Simulation summary

crystal; space group; method; formation energy [eV/atom]; measured
Co2 Mn5; #166; DFT-r2SCAN; -0.13; -
Hf6NiBi2; P-62m; DFT-r2SCAN; -0.31; -
Ti7MoN8; Fm-3m; DFT-PBEsol; -1.73; -
C1 Pd2 Y6; #12; DFT-HSE06; -0.55; -
Ca3SiO5 (tricalcium silicate); #140; DFT-r2SCAN; -3.24; Ca3SiO5 (phase not stated): formation enthalpy = -688.4 kcal/mol (298 K)
Ir3 Si5 Y2; #72; DFT-r2SCAN; -1.05; -
Ni3In7; Im-3m; DFT-r2SCAN; -0.18; formation enthalpy = -176.9 kJ/mol (298.15 K, experimental value quoted from Schmid)
Cu2 Ga1 Hf1; #225; r2SCANh; -0.29; -
Bi1 Cu1 P2 Te6; #148; r2SCAN+rVV10; 0.01; -
Er1 Ir1 Ni1; #74; DFT-r2SCAN; -0.75; -
Ba1 Fe2 O5 Y1; #51; r2SCAN+U; -2.61; -
Ce1 Hf3 O8; #1; DFT-r2SCAN; -3.72; -